DFT results

Task: estimate the HSE06 hybrid DFT result for lead pyrovanadate (Pb2V2O7) (space group C2/m).
Answer: theoretical least direct gap 3.46 eV

Task: estimate the HSE06 hybrid DFT result for PbHfO3 (space group R-3).
Answer: theoretical least direct gap 4.89 eV and theoretical band gap with spin-orbit coupling 3.73 eV
In the lab, PbHfO3 (perovskite, Pbam) shows a band gap of 3.4 eV (optical measurement).

Task: estimate the HSE06 hybrid DFT result for magnesium hexafluorozirconate (MgZrF6) (space group R-3).
Answer: theoretical least direct gap 9.26 eV

Q: What does HSE06+D3 give for BiCuF8 (space group P-1)?
A: The theoretical least direct gap is 1.57 eV, the density is 4.76 g/cm³ and the energy above competing phases is 70 meV/atom.

Q: What does HSE06 hybrid DFT give for Rb2PbBr4 (space group Pbam)?
A: The theoretical least direct gap is 4.11 eV and the theoretical band gap with spin-orbit coupling is 3.15 eV.

Q: What does HSE06 hybrid DFT give for BaSr3HfSnO7S (space group C2/m)?
A: The theoretical least direct gap is 4.42 eV.

Task: estimate the HSE06 hybrid DFT result for Li4Ba3Si2N6 (space group C2/m).
Answer: theoretical least direct gap 2.70 eV

Q: What does HSE06 hybrid DFT give for CoSbS3 (space group R-3)?
A: The theoretical least direct gap is 1.51 eV.

Q: What does HSE06 hybrid DFT give for Cd2TiO4 (space group Fd-3m)?
A: The theoretical least direct gap is 3.93 eV.

Task: estimate the HSE06 hybrid DFT result for MoB2S4 (space group R3).
Answer: theoretical least direct gap 2.25 eV and theoretical band gap with spin-orbit coupling 2.08 eV

Q: What does HSE06 hybrid DFT give for Rb2PbO3 (space group Pnma)?
A: The theoretical least direct gap is 2.73 eV.

Task: estimate the HSE06 hybrid DFT result for bismuth stannate (Bi2Sn2O7) (space group P4_12_12).
Answer: theoretical least direct gap 3.81 eV and theoretical band gap with spin-orbit coupling 3.31 eV
When Bi2Sn2O7 (phase not stated) is measured, the optical gap is 2.75 eV (Tauc plot, hydrothermal powder, UV-vis diffuse reflectance).

Task: estimate the HSE06+D3 result for CsBeSbSiTe2 (space group P222_1).
Answer: theoretical least direct gap 1.13 eV and density 5.25 g/cm³

Task: estimate the HSE06 hybrid DFT result for InAlN2 (space group Pna2_1).
Answer: theoretical least direct gap 2.78 eV and theoretical band gap with spin-orbit coupling 2.77 eV
As measured, Al0.5In0.5N (alloy, wurtzite, P63mc) has an optical gap of 2.56 eV (film, sputtered on sapphire, degenerate n-type 10^20-10^21 cm-3, Burstein-Moss shifted).

Task: estimate the r2SCAN+D4 result for Ge3I4Br2 (space group P-3m1).
Answer: theoretical least direct gap 2.00 eV

Task: estimate the HSE06 hybrid DFT result for MgBe10C4N2 (space group R-3m).
Answer: theoretical least direct gap 4.55 eV

Task: estimate the HSE06 hybrid DFT result for Al2CS (space group Pm).
Answer: theoretical least direct gap 2.63 eV

Task: estimate the HSE06 hybrid DFT result for calcium metatantalate (CaTa2O6) (space group P-31m).
Answer: theoretical least direct gap 5.87 eV and theoretical band gap with spin-orbit coupling 5.84 eV
Experimentally, CaTa2O6 (phase not stated) has a band gap of 4.0 eV.

Q: What does HSE06 hybrid DFT give for NaBiSiO5 (space group Pnma)?
A: The theoretical least direct gap is 2.09 eV.

Task: estimate the HSE06 hybrid DFT result for Li2HgAl2S5 (space group C2).
Answer: theoretical least direct gap 3.39 eV

Task: estimate the HSE06 hybrid DFT result for BiGaS3 (space group Pm).
Answer: theoretical least direct gap 2.91 eV and theoretical band gap with spin-orbit coupling 1.97 eV

Task: estimate the HSE06 hybrid DFT result for Bi2(TeO3)2IBr (space group P2_1/c).
Answer: theoretical least direct gap 3.50 eV, theoretical band gap with spin-orbit coupling 2.97 eV, density 6.19 g/cm³ and energy above competing phases 4 meV/atom

Task: estimate the HSE06 hybrid DFT result for Cs2Ta(O2)F5 (space group P1).
Answer: theoretical least direct gap 5.48 eV and theoretical band gap with spin-orbit coupling 5.36 eV

Task: estimate the HSE06 hybrid DFT result for GaB4As5 (space group I-4).
Answer: theoretical least direct gap 2.63 eV

Q: What does HSE06 hybrid DFT give for lutetium oxyhydroxide (LuO(OH)) (space group Pmn2_1)?
A: The theoretical least direct gap is 6.30 eV.

Q: What does r2SCAN+rVV10 give for SiS2 (space group Pna21)?
A: The theoretical least direct gap is 3.57 eV.

Q: What does HSE06 hybrid DFT give for K2Pt3S4 (space group Fmmm)?
A: The theoretical least direct gap is 2.45 eV.

Q: What does HSE06 hybrid DFT give for RbMgBi (space group P4/nmm)?
A: The theoretical least direct gap is 0.92 eV and the theoretical band gap with spin-orbit coupling is 0.25 eV.

Q: What does HSE06 hybrid DFT give for lutetium oxysulfide (Lu2O2S) (space group P6_3/mmc)?
A: The theoretical least direct gap is 4.04 eV and the theoretical band gap with spin-orbit coupling is 3.97 eV.
Experiment gives Lu2O2S (P-3m1) an optical gap of 4.48 eV (at an unstated temperature, by diffuse reflectance, on a powder) and a band gap of 4.48 eV (powder, diffuse reflectance).

Q: What does r2SCAN meta-GGA give for BeSnAsP (space group Cc)?
A: The theoretical least direct gap is 1.21 eV.

Q: What does HSE06 hybrid DFT give for SnV4O12 (space group R-3)?
A: The theoretical least direct gap is 3.35 eV and the theoretical band gap with spin-orbit coupling is 3.30 eV.

Q: What does r2SCAN meta-GGA give for SrMg2Al2N4 (space group P4/m)?
A: The theoretical least direct gap is 3.23 eV.